According to r2SCAN+rVV10, RaBaTe2 [R-3m] has a formation energy of -2.05 eV atom⁻¹.
According to r2SCAN+rVV10, AlScTlF7 [P21, #4] has a formation energy of -3.69 eV atom⁻¹.
At the r²SCAN level, BiTlF6 [Pmn21, #31] shows a formation energy of -2.32 eV atom⁻¹.
At the HSE06 level, PdRb2Po2 [Immm, #71] shows a formation energy of -0.81 eV atom⁻¹.
According to r²SCAN, Eu2LiN [R-3m, #166] has a formation energy of -0.65 eV atom⁻¹.
At the r²SCAN level, MgCa4O5 [C2/m, #12] shows a formation energy of -3.11 eV atom⁻¹.
According to r²SCAN, V2O5 (divanadium pentoxide) [C2221, #20] has a formation energy of -2.35 eV atom⁻¹. When V2O5 (Pmmn) is measured, the formation enthalpy is -373 kcal/mol (298 K).
According to r2SCAN+rVV10, NaReO4 [Cmcm] has a formation energy of -1.97 eV atom⁻¹. In the lab, NaReO4 (I41/a) shows a formation enthalpy of -1057 kJ/mol (evaluated thermochemical data).
At the r²SCAN level, CoNdGe [P4/nmm, #129] shows a formation energy of -0.61 eV atom⁻¹.
According to PBE, RhTa2B2 [P4/mbm, #127] (without spin polarization) has a formation energy of -0.67 eV atom⁻¹.
At the r²SCAN level, BeLiAs [R-3m, #166] shows a formation energy of -0.54 eV atom⁻¹.
At the r2SCAN+rVV10 level, Cl6O4F8 [P-1, #2] shows a formation energy of -0.47 eV atom⁻¹.
According to r2SCAN+rVV10, AgRbF5 [P21, #4] has a formation energy of -1.69 eV atom⁻¹.
According to r²SCAN, Y2Pt5Au [Pbam] has a formation energy of -1.03 eV atom⁻¹.
At the r²SCAN level, CoScC [P42/mmc, #131] shows a formation energy of -0.38 eV atom⁻¹.
According to r²SCAN, U2BN [R-3m, #166] has a formation energy of -0.88 eV atom⁻¹.
According to r2SCAN+U, Co3O4 (cobaltosic oxide) [I222, #23] has a formation energy of -1.02 eV atom⁻¹. Experiment gives Co3O4 (cubic, Fd-3m) a formation enthalpy of -878.6 kJ/mol (298 K).
At the r2SCAN+rVV10 level, Ti3O4F3 [Pmmm, #47] shows a formation energy of -3.46 eV atom⁻¹.
At the r2SCAN+rVV10 level, TaOF3 [R3m] shows a formation energy of -3.37 eV atom⁻¹.
At the r²SCAN level, ErS2 [I4/mmm, #139] shows a formation energy of -1.87 eV atom⁻¹.
According to PBE, Sn4Pt [Ccce, #68] has a formation energy of -0.27 eV atom⁻¹.
According to r2SCAN+rVV10, AgThLiP2 [P3m1, #156] has a formation energy of -1.00 eV atom⁻¹.
According to HSE06, alpha-magnesium dihydride [P42/mnm, #136] has a formation energy of -0.22 eV atom⁻¹. In the lab, it shows a formation enthalpy of -75.3 kJ/mol (rutile).
At the r2SCAN+D4 level, HgBrCl [Pnma, #62] shows a formation energy of -0.69 eV atom⁻¹.